DFT results

Within HSE06, BiPtSe (Pmn2₁) (+2.25% shear strain between [001] and [100]) is found to have a density of states within about 0.2 eV of the Fermi level of 0.438 states/eV per atom.
Within LDA, HfTaSnTe6 (P3m1) (+2% uniaxial strain along [11-20]) is found to have a density of states within about 0.2 eV of the Fermi level of 0.521 states/eV per atom.
Within rMS-RPBEl, CuPt-ordered In2AsSb (R3m) (at 4 GPa) is found to have a volume of 30.1 Å³ per atom.
CoTa₂ (I4/mcm) was studied in HSE06, where its calculated band gap equals 0.00 eV. Experiment gives it a band gap of 0 eV (C16, a metal, no gap).
SnTi₃ (Pm3̄m) (+2.4% biaxial strain in the (110) plane, other dimensions held) was studied in r²SCAN, where its density of states within about 0.2 eV of the Fermi level equals 1.271 states/eV per atom, its mean Fermi velocity equals 1.789 10⁵ m/s, its energy relative to the unstrained cell equals 17.91 meV/atom and its mean in-plane stress, positive in tension equals 6.288 GPa.
Within HSE06, AsGe₂Mg₂P₃ (Pm) (-3% uniaxial strain along [001], other dimensions held) is found to have an energy relative to the unstrained cell of 6.796 meV/atom and a uniaxial stress, positive in tension of -3.275 GPa.
NaCuBrI (P3m1) (on the lattice of AgCuBrI) was studied in GW (G0W0@HSE06), where its calculated smallest direct gap equals 3.468 eV.
Within r²SCAN, Co₄Ir₂MoTi (Amm2) is found to have an energy of formation of -0.19 eV per atom.
Se₄V₅ (I4/m) was studied in CHGNet 0.3.0 (machine-learned potential), where its bulk modulus equals 65 GPa.
Within PBEsol, Cr₃Te₄ (R3̄) (on the lattice of Mo3Te4) is found to have a mean distance to the nearest neighbour of 2.559 Å and a mean distance from the Cr site to its 9 nearest neighbours of 2.599 Å.
magnesium fluorozirconate (MgZrF₆) (P4/mmm) (+1.6% biaxial strain in the (001) plane) was studied in r²SCAN, where its calculated band gap equals 0.27 eV.
BaCaTaNbO6 (F-43m) (+2% uniaxial strain along [001]) was studied in SOGGA, where its density of states within about 0.2 eV of the Fermi level equals 0.252 states/eV per atom, its energy relative to the unstrained cell equals 5.074 meV/atom and its uniaxial stress, positive in tension equals 6.271 GPa.
Within r²SCAN+D3(BJ), SSe₃SnTi (Cm) (-1% biaxial strain in the (100) plane) is found to have a longest distance from Ti to its first shell of neighbours of 2.622 Å and a strain normal to the (100) plane of 0.961 %.
Within mBJ, Cs2SrSnGeTe4 (Cm) (on the lattice of Cs2SrSnGeSe4) is found to have a mean electron mass of 0.38 electron masses.
Within PBEsol, S₈TaV₂W (P3m1) is found to have a density of states within about 0.4 eV of the Fermi level of 0.419 states/eV per atom, a spin polarisation near the Fermi level of -13.43 % and a largest spin moment on one atom of 0.901 μB.
Within r²SCAN, Ca2PdAu3In2 (P3m1) is found to have an energy of formation of -0.70 eV per atom.
Ruddlesden-Popper Ba2SnO4 (I4/mmm) (+2% uniaxial strain along [110], other dimensions held) was studied in HSE06, where its calculated band gap equals 4.29 eV.
Within MACE-MPA-0 (machine-learned potential), CoFe₂Pd₃ (Cm) is found to have a bulk modulus of 158 GPa.
Within HISS, NpRu2Ge2 (I4/mmm) is found to have a calculated band gap of 0.00 eV.
Ti2MoS2Se4 (P3m1) (on the lattice of Nb2MoS2Se4) was studied in vdW-DF2 (remark: doubtful: the gap is so narrow that the bands may be crossed or inverted), where its calculated smallest direct gap equals 0.824 eV.
Within PET-MAD-S 1.6 (machine-learned potential), MoTaW₄ (C2/m) (remark: without LO-TO splitting) is found to have a top optical phonon of 229 cm⁻¹.
Within PBEsol, Hg₃S₂Te₂Zn (P3m1) (remark: without LO-TO splitting) is found to have a top optical phonon of 299 cm⁻¹.
SC16 gallium monoarsenide (-1.5% uniaxial strain along [111]) was studied in Tersoff (force field), where its volume equals 20.4 Å³ per atom. When unstrained GaAs (F-43m) is measured, the volume is 22.59 Å³/atom (diffraction).
MnScSb2 (P-3m1) was studied in PBEsol, where its bulk modulus equals 72 GPa.
Within HSE06, GeNiSiZr₂ (C2/m) (+2.4% biaxial strain in the (001) plane) is found to have a calculated band gap of 0.00 eV.
Within mTASK, C20H12I2N4O4 (Cc) is found to have a hole mass (harmonic mean over directions) of 1.434 m_e.
Within HSE06+D3(BJ), HfTiVSe6 (Cm) (+3% uniaxial strain along [010], other dimensions held) is found to have a calculated band gap of 0.00 eV.
CdNi₂ (Pnma) was studied in PBEsol, where its volume equals 13.0 Å³ per atom.
ST12 elemental silicon was studied in PBEsol, where its elastic Debye temperature equals 603.1 K. Experimentally, Si (phase not stated) has a Debye temperature of 647 K (elastic-limit (low-temperature) value, semiconducting phase).
Within r²SCAN+SOC, Hf₂MgPt₄Zn (R3̄m) (+2.4% uniaxial strain along [0001], other dimensions held) is found to have a density of states within about 0.2 eV of the Fermi level of 0.470 states/eV per atom, an energy relative to the unstrained cell of 7.092 meV/atom and a uniaxial stress, positive in tension of 5.279 GPa.
Within rigid-ion Morse (force field), Ba₃O₉Sc₄ (R3̄) is found to have a shear modulus (Hill average) of 63.87 GPa, a Young's modulus (Hill average) of 164.6 GPa, a Poisson's ratio (Hill average) of 0.289, a longitudinal speed of sound in a polycrystal of 6.407 km/s, a transverse speed of sound in a polycrystal of 3.492 km/s and an elastic Debye temperature of 474.7 K.
Within r²SCAN, CrPbPt₆ (P4/mmm) is found to have a density of states within about 0.2 eV of the Fermi level of 1.065 states/eV per atom, a spin polarisation near the Fermi level of 48.64 % and a largest spin moment on one atom of 3.249 μB.